DFT results

Measurements on Ni3Fe (Pm-3m) find a volume of 11.14 Å³/atom (diffraction).
Task: estimate the r2SCAN result for awaruite (Ni$_{3}$Fe).
Answer: volume 11 Å³/atom